When Zr2CSn MAX phase (P63/mmc) (+1.6% uniaxial strain along [11-20]) is calculated with r2SCAN, the c-axis lattice parameter is 14.57 Å, the volumetric mass density is 7.127 g/cm3, the mean distance to the closest neighbouring atom is 2.506 Å, the d_min(Zr–first shell) is 2.307 Å, the maximum distance from Zr to its first-shell neighbors is 2.329 Å and the avg. transverse strain ε_T is -0.379 %. Experiment gives unstrained Zr2CSn (P63/mmc) c = 14.57 Å (powder) and a density of 7.16 g/cm³.
We ran PBE on CsKCrF₆ (F4̄3m) and found that its computed bandgap is 0.0 eV.
When a sheet of WTeSe (+2.25% biaxial strain in its plane) is calculated with LDA, the electron affinity is 3.9 eV.
We ran PBEsol on Mg₃Zn₃Al₄N₈ (C2) (uniaxial [010] strain of -1.5%) and found that its conduction-band effective mass is 0.23 m0.
When CdMg₂ZnS₃Se (Cm) ((001)-plane biaxial strain: +1.2%) is calculated with LDA, the computed bandgap is 1.7 eV.
When Cd₂Hg₂S₃Se (P3m1) is calculated with TASK, the computed min. direct gap is 0.897 eV.
We ran rev-vdW-DF2 on BN (Fmm2) (-2% uniaxial strain along [010]) (remark: without LO-TO splitting) and found that its highest phonon wavenumber at q = 0 (without LO–TO splitting) is 1342 cm-1. In experiments on unstrained BN (hexagonal, AA' stacking, P63/mmc), the highest zone-centre phonon is 1366 cm⁻¹ (Raman spectroscopy).
We ran EAM (force field) on FeCo₉ (Amm2) (remark: without LO-TO splitting) and found that its highest phonon wavenumber at q = 0 (without LO–TO splitting) is 317 cm-1.
When In₃AlP₄ (I4̄2m) is calculated with HSE03, the computed bandgap is 1.9 eV. When In3AlP4 (alloy, P63mc) is measured, the band gap is 2.05 eV (nanostructure, 300 K, cathodoluminescence).
When Mo5B6 (Cmmm) (-1.5% biaxial strain in the (001) plane) is calculated with PBEsol, the electronic DOS in a window of about ±0.4 eV centered on the Fermi energy is 0.406 states/eV per atom, the strain energy E_s is 8.378 meV atom⁻¹ and the avg. in-plane stress (+ = tension) is -9.034 GPa.
When hcp Fe (uniaxially strained by +3% along [112̄0], zero transverse strain) is calculated with PW91 (remark: doubtful), the electronic DOS in a window of about ±0.2 eV centered on the Fermi energy is 1.333 states/eV per atom, the average band velocity magnitude at E_F is 3.422 10⁵ m/s, the strain energy E_s is 14.08 meV atom⁻¹ and the uniaxial stress (+ tensile, − compressive) is 14.02 GPa.
We ran TPSS on BaSrSnTiO6 (Pmm2) and found that its conduction-band effective mass is 0.52 m0.
When Cd5Hg3Te8 (Pm) (+1.5% biaxial strain in the (010) plane) is calculated with LDA, the avg. in-plane stress (+ = tension) is 0.959 GPa.
We ran PET-OMat-S (machine-learned potential) on GeSi2 (Cm) (-0.75% uniaxial strain along [001]) and found that its strain energy E_s is 0.457 meV atom⁻¹ and its uniaxial stress (+ tensile, − compressive) is -0.908 GPa.
We ran PBEsol on Mg₅S₄Se (I4̄m2) (remark: doubtful) and found that its directional harmonic mean hole mass ⟨1/m_h*⟩⁻¹ is 1.000 m0.
We ran PBE on YIn₂AlN₄ (I4̄m2) and found that its average volume per atom is 13 Å^3/atom.
When Rb₂WCl₆ (Fm3̄m) is calculated with PBE, the a is 10.17 Å, the volumetric mass density is 3.586 g/cm3 and the mean distance to the closest neighbouring atom is 2.655 Å. Experiment gives Rb2WCl6 (Fm-3m) a = 10.02 Å (synchrotron powder X-ray diffraction).
We ran r2SCAN on NbN (Fm3̄m) and found that its average volume per atom is 11 Å^3/atom. Experiment gives it a volume of 10.52 Å³/atom (diffraction).
When a two-dimensional structure of RhO₂ (in-plane strain: -2%, biaxial) is calculated with PBEsol, the work function Φ is 6.9 eV.
We ran PBE on BaZrCo2Zn8 (P-6m2) (no spin) and found that its a is 5.212 Å, its c-axis lattice parameter is 8.524 Å, its volumetric mass density is 7.199 g/cm3 and its mean distance to the closest neighbouring atom is 2.640 Å.
We ran SevenNet-0 (machine-learned potential) on InGaScN₃ (I4mm) and found that its average volume per atom is 12 Å^3/atom.
When Sn₅SSe₄ (R3̄m) ((0001)-plane biaxial strain: +1%) is calculated with PBEsol, the strain energy E_s is 1.195 meV atom⁻¹ and the avg. in-plane stress (+ = tension) is 0.765 GPa.
We ran HSE06 on InGaN₂ (P4̄m2) and found that its computed bandgap is 1.2 eV. In experiments on In0.5Ga0.5N (alloy, wurtzite, P63mc), the band gap is 1.75 eV (film, 295 K, optical absorption).
We ran PBEsol on MoRu₂Co₃ (P3m1) and found that its average volume per atom is 12 Å^3/atom.